Rb₂HgF₄ (rubidium mercury fluoride) (I4/mmm)
functional: PET-OMAD-S (machine-learned potential)
cell volume per atom: 20.5 Å³ per atom

Cd₄GeSiO₈ (P3m1)
functional: DFT (PBEsol)
cell volume per atom: 13.5 Å³ per atom

RuVO₄ (ruthenium vanadium oxide) (Cmmm)
functional: DFT (PBE)
cell volume per atom: 10.2 Å³ per atom

BaCaMg₄P₄ (barium calcium magnesium phosphide) (P2/m)
functional: r2SCAN meta-GGA
smallest first-neighbour distance of barium: 3.182 Å
distance from barium to the furthest atom in its first coordination sphere: 3.211 Å

CdAs₂O₆ (P3̄1m)
functional: PET-OMAD-S (machine-learned potential)
cell volume per atom: 11.3 Å³ per atom
experiment: volume = 10.91 Å³/atom (293 K, diffraction)

Ga₃AlN₂Sb₂ (Cmm2)
functional: DFT (PBEsol)
E_form: -0.07 eV/atom

WMoS₂Se₂, freestanding sheet, +1.6% uniaxial strain along the shortest lattice vector
functional: GFN1-xTB (tight binding)
lowest q = 0 optical phonon frequency ν_opt (minus sign if imaginary): 96.18 cm^-1

Ru2CuAl6 (C2/m), at 5 GPa
functional: optB86b-vdW
calculated band-gap energy: 0.00 eV

V₂S₅ (vanadium sulfide) (I4/mmm)
functional: DFT (PBEsol)
remark: doubtful: it includes the strain energy of another functional's geometry
energy relative to the Cmmm phase: 95.18 meV atom⁻¹

CaB₆ (calcium boride) (Pm3̄m), under uniaxial strain of -2.25% in the [001] direction, other dimensions fixed
functional: r2SCAN meta-GGA
mean nearest-neighbour distance: 1.849 Å
smallest first-neighbour distance of boron: 1.626 Å
distance from boron to the furthest atom in its first coordination sphere: 1.747 Å

TaNbC₂ (tantalum niobium carbide) (P4/mmm), at 5 GPa
functional: r2SCAN meta-GGA
cell volume per atom: 11.0 Å³ per atom

Zr₂TaNb₂N₅ (zirconium tantalum niobium nitride) (R3m), ε_biax = -1.5% in the (0001) plane
functional: DFT (PBEsol)
mean density of states in a window of roughly ±0.2 eV centred on EF: 0.415 states/eV per atom
E(ε) − E(0): 6.774 meV atom⁻¹
⟨σ∥⟩ (tension positive): -6.159 GPa